Calculated properties

We ran PBE on bcc niobium metal and found that its a is 3.313 Å, its calculated density is 8.488 g/cm^3, its average distance from each atom to its closest neighbor is 2.869 Å and its minimum nearest-neighbour distance for Nb is 2.869 Å. When it is measured, a = 3.294 Å and the density is 8.57 g/cm³ (cubic, 298 K). We ran PBE on lead zirconate titanate 50/50 [Pmm2, orthorhombic] (-1% biaxial strain parallel to (010)) and found that its a is 3.982 Å, its unit cell dimension b is 8.027 Å, its cell parameter along the c axis is 4.423 Å, its calculated density is 7.629 g/cm^3, its average distance from each atom to its closest neighbor is 2.040 Å and its shortest Pb nearest-neighbour distance is 2.489 Å. When Co2NiSi6 [I4/mmm, tetragonal] is calculated with PBE, the a is 3.808 Å, the cell parameter along the c axis is 16.15 Å, the calculated density is 4.893 g/cm^3, the average distance from each atom to its closest neighbor is 2.318 Å, the shortest Co nearest-neighbour distance is 2.306 Å and the maximum first-shell Co–neighbour separation r_max is 2.339 Å. When SnWO5 [Pmn21] (+1.5% uniaxial strain along [100]) is calculated with PBE, the a is 3.874 Å, the unit cell dimension b is 3.892 Å, the cell parameter along the c axis is 13.53 Å, the calculated density is 6.227 g/cm^3, the average distance from each atom to its closest neighbor is 1.901 Å and the shortest Sn nearest-neighbour distance is 1.952 Å. When Cs2SnGeBr3Cl3 [Pmmm] (-1.5% biaxial strain in the (001) plane) is calculated with PBEsol, the a is 5.395 Å, the unit cell dimension b is 5.549 Å, the cell parameter along the c axis is 10.75 Å, the calculated density is 4.145 g/cm^3, the average distance from each atom to its closest neighbor is 2.901 Å and the shortest Cl nearest-neighbour distance is 2.601 Å. When ordered Sn0.5Ge0.5O2 [Cmmm, orthorhombic] (-0.8% [100] uniaxial strain) is calculated with PBE, the a is 6.475 Å, the unit cell dimension b is 6.638 Å, the cell parameter along the c axis is 3.098 Å, the calculated density is 6.368 g/cm^3, the average distance from each atom to its closest neighbor is 1.945 Å and the shortest Sn nearest-neighbour distance is 2.051 Å. We ran PBEsol on vanadium trioxide [R-3m, rhombohedral] (+0.8% biaxial strain parallel to (0001)) and found that its a is 6.072 Å, its cell parameter along the c axis is 8.533 Å, its calculated density is 2.740 g/cm^3, its average distance from each atom to its closest neighbor is 1.773 Å, its shortest V nearest-neighbour distance is 1.773 Å and its maximum first-shell V–neighbour separation r_max is 1.773 Å. Measurements on unstrained V2O3 (R-3c) find a density of 4.87 g/cm³ (293 K). When KCdSb [P4/nmm, tetragonal] (+3% biaxial strain parallel to (001)) is calculated with PBEsol, the a is 4.931 Å, the cell parameter along the c axis is 7.968 Å, the calculated density is 4.684 g/cm^3, the average distance from each atom to its closest neighbor is 3.192 Å, the shortest Sb nearest-neighbour distance is 2.972 Å and the maximum first-shell Sb–neighbour separation r_max is 2.972 Å. Experimentally, unstrained KCdSb (tetragonal, P4/nmm) has a = 4.778, c = 8.277 Å (powder XRD). When fluorite-type Al2Cu [Fm-3m, cubic] (at p = 20 GPa) is calculated with PBEsol, the a is 5.460 Å, the calculated density is 4.795 g/cm^3, the average distance from each atom to its closest neighbor is 2.364 Å, the shortest Cu nearest-neighbour distance is 2.364 Å, the maximum first-shell Cu–neighbour separation r_max is 2.364 Å and the volume change is -13.14 %. In the lab, Al2Cu (I4/mcm) at ambient pressure shows a density of 4.35 g/cm³. When BaPI [Cc] (-2.4% biaxial strain in the (100) plane) is calculated with PBEsol, the a is 10.01 Å, the unit cell dimension b is 4.815 Å, the cell parameter along the c axis is 9.189 Å, the calculated density is 4.783 g/cm^3, the average distance from each atom to its closest neighbor is 2.843 Å and the shortest Ba nearest-neighbour distance is 3.271 Å. We ran PBEsol on spinel GeFe2O4 (ferromagnetic) and found that its a is 8.342 Å, its calculated density is 5.682 g/cm^3 and its average distance from each atom to its closest neighbor is 1.875 Å. When GeFe2O4 (spinel, Fd-3m) is measured, a = 8.411 Å (normal spinel). When GeFe2O4 (brunogeierite, Fd-3m) is measured, the density is 5.51 g/cm³ (calculated from X-ray cell). We ran PBE+D3(BJ) on ordered Bi2S1.5Te1.5 [R3m, rhombohedral] (+0.5% biaxial strain parallel to (0001)) and found that its a is 4.207 Å, its cell parameter along the c axis is 57.35 Å, its calculated density is 7.448 g/cm^3, its average distance from each atom to its closest neighbor is 2.957 Å, its shortest S nearest-neighbour distance is 2.779 Å and its maximum first-shell S–neighbour separation r_max is 3.009 Å. When Pt2CuAl5 [Pm, monoclinic] (+3% biaxial strain parallel to (010)) is calculated with r2SCAN, the a is 4.626 Å, the unit cell dimension b is 2.865 Å, the cell parameter along the c axis is 9.090 Å, the calculated density is 8.318 g/cm^3, the average distance from each atom to its closest neighbor is 2.608 Å and the shortest Cu nearest-neighbour distance is 2.607 Å. We ran r2SCAN on NaNbN2 [R-3m] (+3% biaxial strain in the (0001) plane) and found that its a is 3.219 Å, its cell parameter along the c axis is 16.66 Å, its calculated density is 4.797 g/cm^3, its average distance from each atom to its closest neighbor is 2.237 Å, its shortest Na nearest-neighbour distance is 2.530 Å and its maximum first-shell Na–neighbour separation r_max is 2.530 Å. In the lab, unstrained NaNbN2 (R-3m) shows a = 3.144, c = 16.942 Å (single crystal, single-crystal diffraction). When Ba2NiVO6 [Fm-3m, cubic] is calculated with PBE+U, the a is 8.033 Å. When ordered W0.5Mo0.5Si2 [C2/m, monoclinic] (-1% [100] uniaxial strain) is calculated with PBEsol, the a is 8.373 Å, the unit cell dimension b is 3.207 Å, the cell parameter along the c axis is 6.398 Å, the calculated density is 8.174 g/cm^3, the average distance from each atom to its closest neighbor is 2.579 Å and the shortest W nearest-neighbour distance is 2.598 Å. When LaNiSnH2 [P63/mmc, hexagonal] (+3% [0001] uniaxial strain) is calculated with PBE, the a is 4.416 Å, the cell parameter along the c axis is 8.993 Å, the calculated density is 6.960 g/cm^3, the average distance from each atom to its closest neighbor is 1.997 Å, the shortest H nearest-neighbour distance is 1.603 Å and the maximum first-shell H–neighbour separation r_max is 1.603 Å. We ran PBEsol on CaCd2P2 [P-3m1, trigonal] (+1% biaxial strain parallel to (0001)) and found that its a is 4.295 Å, its cell parameter along the c axis is 6.882 Å, its calculated density is 4.938 g/cm^3, its average distance from each atom to its closest neighbor is 2.689 Å, its shortest Ca nearest-neighbour distance is 2.973 Å and its maximum first-shell Ca–neighbour separation r_max is 2.973 Å. When unstrained CaCd2P2 (CaAl2Si2 type, P-3m1) is measured, the density is 4.87 g/cm³ (X-ray density, X-ray diffraction). When unstrained CaCd2P2 (P-3m1) is measured, a = 4.277, c = 7.031 Å (diffraction). We ran PBEsol on ZrWTe8 [P422] (-1% biaxial strain in the (110) plane) and found that its a is 6.462 Å, its cell parameter along the c axis is 6.813 Å, its calculated density is 7.564 g/cm^3, its average distance from each atom to its closest neighbor is 2.836 Å, its shortest Zr nearest-neighbour distance is 2.935 Å and its maximum first-shell Zr–neighbour separation r_max is 2.937 Å. When Ga4Al4As7Sb [Pm, monoclinic] (-3% [001] uniaxial strain) is calculated with PBEsol, the a is 7.069 Å, the unit cell dimension b is 4.071 Å, the cell parameter along the c axis is 13.02 Å, the calculated density is 4.641 g/cm^3, the average distance from each atom to its closest neighbor is 2.437 Å and the shortest As nearest-neighbour distance is 2.413 Å. We ran PBE on Ti3NiSi4 [Pm, monoclinic] (+1.5% [001] uniaxial strain) and found that its a is 4.955 Å, its unit cell dimension b is 3.790 Å, its cell parameter along the c axis is 6.201 Å, its calculated density is 4.570 g/cm^3, its average distance from each atom to its closest neighbor is 2.433 Å and its shortest Ti nearest-neighbour distance is 2.491 Å. When TiGeSi2N4O2 [P1] (-1.2% uniaxial strain along [010]) is calculated with PBEsol, the a is 5.089 Å, the unit cell dimension b is 5.362 Å, the cell parameter along the c axis is 5.448 Å, the calculated density is 3.326 g/cm^3, the average distance from each atom to its closest neighbor is 1.715 Å and the shortest O nearest-neighbour distance is 1.639 Å. When SnSi11 [C222] (at 3 GPa) is calculated with r2SCAN, the a is 2.677 Å, the unit cell dimension b is 6.817 Å, the calculated density is 3.733 g/cm^3, the average distance from each atom to its closest neighbor is 2.477 Å, the maximum first-shell Sn–neighbour separation r_max is 2.798 Å and the volume change is -2.772 %. We ran LDA on Mn2Co4GeSb [R-3m] (-3% biaxial strain in the (0001) plane) and found that its a is 3.927 Å, its cell parameter along the c axis is 20.48 Å, its calculated density is 9.835 g/cm^3, its average distance from each atom to its closest neighbor is 2.404 Å, its shortest Ge nearest-neighbour distance is 2.394 Å and its maximum first-shell Ge–neighbour separation r_max is 2.400 Å.